Within DFT (LDA), tetragonal HfO$_{2}$ is found to have a volume of 10.6 Å³ per atom. Experimentally, HfO2 (P21/c) has a volume of 11.53 Å³/atom (diffraction).
Within DFT-r2SCAN, wurtzite AlN (P6$_{3}$mc) (ε_[0001] = -1.6%, uniaxial) is found to have a computed band gap of 4.91 eV. Experimentally, unstrained AlN (wurtzite, P63mc) has a band gap of 6.2 eV (298 K).
Within DFT-PBEsol, Ge$_{3}$N$_{4}$ (I-43d) is found to have a lowest optical phonon at the zone centre (negative if imaginary) of 141.8 cm⁻¹, a mean electronic relative permittivity of 5.747, a long-wavelength refractive index (mean over directions) of 2.397 and a birefringence (extraordinary less ordinary index) of 0.000. Experimentally, Ge3N4 (Fd-3m) has a refractive index of 2.4 (Brillouin scattering combined with laser ultrasonics).
ordered W$_{0.25}$Mo$_{0.75}$S$_{2}$ (Imm2) (+2.4% biaxial strain parallel to (010)) was studied in MACE-MPA-0+D3(BJ) (machine-learned potential), where its volume equals 18.5 Å³ per atom.
Within DFT-r2SCAN, WMoRh$_{3}$Al$_{7}$ (P312) is found to have a volume of 14.6 Å³ per atom.
ordered Ba$_{0.5}$Sr$_{0.5}$HfO$_{3}$ (Fm-3m) was studied in DFT-PBE, where its volume equals 14.7 Å³ per atom.
RbVCl3 (P63/mmc) was studied in DFT (LDA), where its largest spin moment on one atom equals 2.049 μB. Experiment gives RbVCl3 (P63/mmc) an ordered moment of 2.31 μB (for V, neutron diffraction).
Within PET-MAD-S 1.6+D3(BJ) (machine-learned potential), enargite-type Cu$_{3}$PS$_{4}$ (+4.5% shear deformation between [100] and [001]) is found to have an energy relative to the unstrained cell of 3.343 meV/atom and a shear stress of 1.408 GPa.
Ta$_{2}$MoTiSi$_{4}$ (Pmm2) was studied in PET-OMAD-S (machine-learned potential), where its bulk modulus equals 177 GPa.
Within DFT-PBE, K$_{2}$MoCl$_{3}$Br$_{3}$ (R3m) (-2.25% strain along [0001], no Poisson relaxation) is found to have a mean distance to the nearest neighbour of 2.704 Å, a shortest distance from K to its first shell of neighbours of 3.561 Å and a longest distance from K to its first shell of neighbours of 3.666 Å.
ordered In$_{0.875}$Ga$_{0.125}$As$_{0.125}$Sb$_{0.875}$ (R3m) (ε_[0001] = +1.2%, uniaxial) was studied in DFT-PBE, where its computed band gap equals 0.00 eV.
KThCuS$_{3}$ (Cmcm) was studied in DFT-PBEsol, where its formation energy equals -1.50 eV per atom.
CdGeAs$_{2}$ (Amm2) was studied in DFT-PBE, where its density of states within about 0.4 eV of the Fermi level equals 0.288 states/eV per atom and its energy relative to the I-42d order equals 84.05 meV/atom.
Within DFT-PBE, ZrV$_{3}$O$_{8}$ (C2/m) (ε_[010] = -3%, uniaxial) is found to have a net magnetic moment of 0.25 μB per atom.
Within DFT-PBE, rutile GeO2 (P42/mnm) (-2% biaxial strain in the (001) plane) is found to have a static dielectric constant of 13.9. Measurements on unstrained GeO2 (P42/mnm) find a static permittivity of 14.5 (single crystal, in the basal plane, infrared reflectance).
Within DFT (LDA), CaCu5-type ThNi$_{5}$ (+0.75% biaxial strain parallel to (0001)) is found to have a net magnetic moment of 0.10 μB per atom.